trigonal PtCuAl (P3m1) (at 9 GPa) was studied in DFT-PBEsol, where its atomic volume equals 13.2 Å^3/atom.

cubic HfCo (Pm-3m) (on the lattice of TiCo) was studied in DFT-PBE (remark: without LO-TO splitting), where its highest phonon wavenumber at q = 0 (without LO–TO splitting) equals 230 1/cm.

Within HSE06@PBE, monoclinic Ge2SSe (P21/m) is found to have a calculated VBM–CBM gap of 1.43 eV. In the lab, Ge2SSe (alloy, Pnma) shows a band gap of 1.38 eV (polarised absorption and photoreflectance).

Sr2BiNbO6 (Pmm2) was studied in DFT-PBEsol, where its CBM effective mass equals 1.85 m_e.

Within PBE+D3(BJ), BiSbTe3 (R3m) (-1.5% uniaxial strain along [11-20]) is found to have a lattice parameter c of 30.19 Å, a density ρ of 7.335 g/cm³, a mean nearest-neighbor separation of 3.055 Å, a shortest Te nearest-neighbour distance of 3.004 Å, a maximum distance from Te to its first-shell neighbors of 3.230 Å and a mean ε_trans of 0.509 %.

2H-SiC (P63mc) (started as wurtzite) was studied in DFT-PBE, where its bulk modulus equals 214 GPa. Experimentally, SiC (β, F-43m) has a bulk modulus of 220 GPa.

Within DFT-r2SCAN, monoclinic SnIn (C2/m) (remark: doubtful: the k-mesh, or the interpolation on it, may be too coarse) is found to have an electronic density of states near the Fermi level (within about 0.4 eV) of 0.454 states/eV per atom.

InGaAl2O6 (R3) (at 2.5 GPa) was studied in HSE06@PBE, where its calculated VBM–CBM gap equals 5.04 eV.

A freestanding sheet of In2TeSe (+2% biaxial strain in its plane) was studied in DFT-r2SCAN, where its mean nearest-neighbor separation equals 2.755 Å, its z_max − z_min of the atomic positions equals 3.930 Å, its shortest Te nearest-neighbour distance equals 2.858 Å and its maximum distance from Te to its first-shell neighbors equals 2.905 Å.

tetragonal LiAg2SbI6 (P4/m) was studied in PBE+D3(BJ), where its atomic volume equals 34.8 Å^3/atom.

Within DFT-r2SCAN, orthorhombic RbNb2O5 (Cmmm) is found to have a density ρ of 5.716 g/cm³, a mean nearest-neighbor separation of 2.108 Å, a unit-cell edge length a of 4.143 Å, a lattice constant b of 12.53 Å, a lattice parameter c of 3.932 Å and an average Nb-site bond length (5 nearest neighbors) of 2.016 Å.

monoclinic TaNbBi2O10 (Pm) was studied in DFT-r2SCAN, where its atomic volume equals 15.0 Å^3/atom.